Simulation summary

Crystal & Symmetry & System & Theory & Remark & Result & observed \\
\hline
Ga₅AlN₆ & R3, rhombohedral & [0001] axis strained by +1%, remaining dimensions unchanged & DFT (r2SCAN) & - & hole effective mass (harmonic mean over directions) 0.551 m_0; strain energy 1.295 meV atom⁻¹; uniaxial stress (+ tensile, − compressive) 3.935 GPa & - \\
LiFeP2O7 & P21 & -2% uniaxial strain along [001] & DFT (PBE) & not the ground state; doubtful & hole effective mass (harmonic mean over directions) 1.743 m_0 & - \\
Si₇C₆Ge & R3m, rhombohedral & - & GFN1-xTB (tight binding) & - & calculated VBM–CBM gap 0.00 eV & - \\
SnBiSbTe₄ & - & 2D sheet, uniaxial ΔL/L_0 = +1% along the in-plane direction orthogonal to a shortest lattice vector & DFT (PBEsol) & - & ionization potential 5.11 eV & - \\
GaAl3O6 & R-3 & -1% biaxial strain in the (0001) plane & MACE-MPA-0+D3(BJ) (machine-learned potential) & - & strain energy 3.253 meV atom⁻¹; direction-averaged in-plane stress σ_ip (positive for tension) -5.607 GPa & - \\
Ta₂NbP₃ & Pmc2₁, orthorhombic & - & MACE-MPA-0 (machine-learned potential) & - & lowest zone-centre optic mode frequency (negative when imaginary) 34.16 cm-1 & - \\
PbWO5 & Pm & - & DFT (PBEsol) & - & heat of formation -1.50 eV/atom & - \\
FePtNi₂ & Cmmm, orthorhombic & - & EAM (force field) & - & Voigt–Reuss–Hill shear modulus 56.98 GPa; modulus of elasticity (Hill average) 155.8 GPa; VRH Poisson's ratio 0.367; aggregate compressional wave velocity V_P 4.501 km/s; S-wave velocity of the polycrystalline material 2.065 km/s; elastic Debye temperature θ_D 307.4 K & - \\
high quartz (silica) & - & - & DFT (r2SCAN) & - & calculated VBM–CBM gap 6.21 eV & SiO2 (quartz, P3121): band gap 9.0 eV (approximate) \\
WMoSe₄ & P6̄m2, hexagonal & - & B3LYP & - & calculated VBM–CBM gap 1.73 eV & Mo0.5W0.5Se2 (monolayer, P63/mmc): optical gap 1.57 eV (monolayer, 300 K, photoluminescence) \\
CdCu₄O₅ & Cm, monoclinic & - & DFT (PBEsol) & - & avg. NN distance at the Cu site (4 neighbors) 1.938 Å & - \\
In₃BN₄ & Pm, monoclinic & - & PBE0@PBE & - & calculated E_g^dir 1.666 eV & - \\
Cu₂ZnSnSSe₃ & Cm, monoclinic & +3% (001) biaxial strain & DFT (r2SCAN) & doubtful: so small a gap may close between the k-points & calculated VBM–CBM gap 0.04 eV & Cu2ZnSn(S0.25Se0.75)4 (alloy, kesterite, I-4): optical gap 1.1 eV (film, solar cell absorber, S/(S+Se) ratio by EDS, external quantum efficiency) \\
B11 TiAg & P4/nmm, tetragonal & +0.75% (001) biaxial strain & DFT (PBE) & - & density of states within about 0.2 eV of the Fermi energy 0.464 states/eV per atom; strain energy 0.685 meV atom⁻¹; direction-averaged in-plane stress σ_ip (positive for tension) 1.031 GPa & - \\
body-centered cubic tungsten & - & - & revPBE & - & bulk elastic modulus 305 GPa & bulk modulus 300 GPa (single crystal, from elastic constants) \\
NiSi2 & Fm-3m & -2% uniaxial strain along [111] & DFT (PBEsol) & - & atomic volume 13.0 Å³/atom & unstrained NiSi2 (Fm-3m): volume 13.17 Å³/atom (diffraction) \\